First-principles data

1. rhombohedral Cd1 Mg1 S2 [R3m, #160]: r2SCAN lattice constant a 4.080 Å, lattice constant c 19.96 Å, density 3.476 g/cm³, mean distance to the nearest neighbour 2.471 Å, shortest distance from S to its first shell of neighbours 2.442 Å, longest distance from S to its first shell of neighbours 2.546 Å
2. tetragonal Lu2 N1 [I41/amd, #141]: PBEsol formation energy -1.18 eV/atom
3. rhombohedral As3 Ga4 In1 P2 [R3m, #160]: PBEsol lowest optical phonon at the zone centre (negative if imaginary) 41.05 cm⁻¹, mean lattice thermal conductivity at 300 K 23.43 W/(m K), lattice thermal conductivity across the c axis at 300 K 26.45 W/(m K), mean lattice thermal conductivity at 300 K with a single isotope of each element 23.78 W/(m K)
4. rhombohedral Be3 S3 Te1 Zn1 [R3m, #160]: PBEsol elastic constant C13 38.14 GPa, elastic constant C33 157.2 GPa, elastic constant C44 41.68 GPa, Poisson's ratio (Hill average) 0.251, longitudinal speed of sound in a polycrystal 6.130 km/s, transverse speed of sound in a polycrystal 3.534 km/s
5. tetragonal Ge2 Sb1 Tl1 [I-42d, #122]: HISS volume 29.2 Å³/atom
6. monoclinic Cd3 Li1 O4 Tl1 [Cm, #8], in the CsLiCd3O4 lattice: MACE-MPA-0 (machine-learned potential) lowest optical phonon at the zone centre (negative if imaginary) -33.07 cm⁻¹
7. YCuOSe [P4/nmm], at 2.5 GPa: N12 lowest optical phonon at the zone centre (negative if imaginary) 73.72 cm⁻¹, mean electronic relative permittivity 7.901, long-wavelength refractive index (mean over directions) 2.811
8. V2Cu [Fmmm]: PBEsol density 7.414 g/cm³, mean distance to the nearest neighbour 2.468 Å, lattice constant a 3.124 Å, lattice constant b 3.821 Å, lattice constant c 12.41 Å, mean distance from the Cu site to its 12 nearest neighbours 2.629 Å
9. tetragonal Ga1 Ge1 Ru2 [P4/mmm, #123]: optB86b-vdW formation energy -0.29 eV/atom
10. rhombohedral Br6 Ca1 Li2 Pb1 [R3, #146]: LC-ωPBE+SOC lowest optical phonon at the zone centre (negative if imaginary) 51.43 cm⁻¹
11. monoclinic Cd2 Mg2 S1 Te3 [Cm, #8]: r2SCAN mean electron effective mass 0.18 m_e
12. trigonal B1 F1 Te1 [P3m1, #156]: r2SCAN+D3(BJ) lowest optical phonon at the zone centre (negative if imaginary) 188.2 cm⁻¹
13. tetragonal As1 Au3 Te4 [I-42m, #121], (001) in-plane biaxial strain of +2.25%: PBEsol lowest optical phonon at the zone centre (negative if imaginary) 25.97 cm⁻¹
14. orthorhombic Ba3 Cd1 O4 [Cmmm, #65]: r2SCAN+D3(BJ) (remark: without LO-TO splitting) highest zone-center phonon frequency 451 cm-1
15. monoclinic Rb2 Te5 [C2/m, #12]: PBEsol shear modulus (Hill average) 8.94 GPa, Young's modulus (Hill average) 23.22 GPa, Poisson's ratio (Hill average) 0.299, longitudinal speed of sound in a polycrystal 2.478 km/s, transverse speed of sound in a polycrystal 1.328 km/s, elastic Debye temperature 131.5 K
16. monoclinic Pt1 S2 Se2 Sn1 [C2/m, #12], -1.6% [001] uniaxial strain: r2SCAN+D3(BJ) lowest optical phonon at the zone centre (negative if imaginary) 87.43 cm⁻¹
17. cubic Ba1 Cd2 [Fd-3m, #227]: SevenNet-0 (machine-learned potential) formation energy -0.33 eV/atom
18. rhombohedral Br6 Cu2 Sn1 [R-3, #148], at 4 GPa: HSE06+D3 theoretical band gap 1.78 eV
19. AsNO [I212121]: HSE06 volume 15.2 Å³/atom
20. CuAuSn [I4/mmm], +1.5% biaxial strain in the (001) plane: r2SCAN density of states within about 0.2 eV of the Fermi level 0.293 states/eV per atom, mean in-plane stress, positive in tension 1.357 GPa
21. hexagonal Ni2Ge (dinickel germanide) [P63/mmc, #194], (0001) in-plane biaxial strain of -2%: PBEsol lowest optical phonon at the zone centre (negative if imaginary) 91.28 cm⁻¹
22. BaPd2Si [R-3m], on the lattice of BaPd2Ga: r2SCAN (remark: doubtful) Drude plasma energy (along c) 1.512 eV
23. rhombohedral S3 Se2 Sn5 [R-3m, #166]: PBEsol density 5.703 g/cm³, mean distance to the nearest neighbour 2.904 Å, lattice constant a 4.120 Å, lattice constant c 50.37 Å, mean distance from the Sn site to its 6 nearest neighbours 2.912 Å
24. monoclinic K2 Na1 Sc3 Se6 [Cm, #8]: HSE06 (remark: doubtful: it includes the strain energy of another functional's geometry) energy of mixing from KScSe2 and NaScSe2 in the R3m structure 10.92 meV/atom
25. tetragonal B1 Li1 Se2 [I-42d, #122]: PBEsol volume 17.4 Å³/atom
26. rhombohedral BaTiO3 [R3m]: rigid-ion Morse (force field) (remark: doubtful) volume 12.8 Å³/atom; vs experiment: volume = 12.85 Å³/atom (diffraction)
27. monoclinic Li3 S1 Sb1 Se3 [Cm, #8]: PET-OMat-S+D3(BJ) (machine-learned potential) bulk modulus 31 GPa
28. rhombohedral Cd3 Se2 Sn2 Te3 [R3m, #160], in the Sn2Ge3Se2Te3 lattice: optB88-vdW theoretical band gap 0.00 eV
29. tetragonal La1 Ru2 Sn2 Y1 [P4mm, #99], in the CaLaRu2Sn2 lattice: HSE06 density of states within about 0.2 eV of the Fermi level 0.514 states/eV per atom
30. tetragonal B3 C1 Fe8 [P422, #89]: OFR2 volume 8.8 Å³/atom
31. monoclinic Al2 B2 Ga1 N5 [Cm, #8]: r2SCAN+D3(BJ)-ATM (remark: without LO-TO splitting) highest zone-center phonon frequency 1014 cm-1
32. orthorhombic Ag1 Cu1 Sn1 Y2 [Amm2, #38]: HSE06 formation energy -0.51 eV/atom